Compound & Symmetry & measured & Functional & Average volume per atom [Å^3/atom] \\
\hline
orthorhombic ordered Sn$_{0.5}$Si$_{0.5}$O$_{2}$ & Cmmm & - & MACE-MPA-0 (machine-learned potential) & 10 \\
tetragonal BaO$_{2}$ & I4/mmm & volume = 16.33 Å³/atom (diffraction) & GGA-PBEsol & 16 \\
cubic NbV & Pm$\bar{3}$m & - & PET-OMat-S (machine-learned potential) & 16 \\
trigonal TiMoCN & P3m1 & - & GGA-PBE & 10 \\
cubic ordered GaSb$_{0.75}$As$_{0.25}$ & P$\bar{4}$3m & - & WC & 27 \\
zinc-blende InSb & F-43m & volume = 34.12 Å³/atom (diffraction) & LDA & 33 \\
LiAgMgC2O6 & P1 & - & SevenNet-l3i5 (machine-learned potential) & 11 \\
In3PAs2 & P3m1 & - & PET-OMAD-S (machine-learned potential) & 27 \\
cubic CsKAgBiI$_{6}$ & F$\bar{4}$3m & - & PET-OMAD-S (machine-learned potential) & 42 \\
monoclinic ordered Mg$_{0.5}$Hg$_{0.5}$O & C2 & - & MACE-MPA-0 (machine-learned potential) & 15 \\
WZ InP & - & InP (F-43m): volume = 25.27 Å³/atom (diffraction) & LDA & 25 \\
β-Nb$_{2}$C & P$\bar{3}$1m & - & PET-MAD-S 1.6 (machine-learned potential) & 14 \\
orthorhombic La$_{2}$CuO$_{4}$ & Fmmm & volume = 13.65 Å³/atom (diffraction) & revPBE & 15 \\
In4AsP2Sb & P-42m & - & r²SCAN & 29 \\
monoclinic Ge$_{2}$Bi$_{3}$SbTe$_{8}$ & Pm & - & rev-vdW-DF2 & 32 \\
AlSb & - & volume = 28.86 Å³/atom (diffraction) & RPBE & 31 \\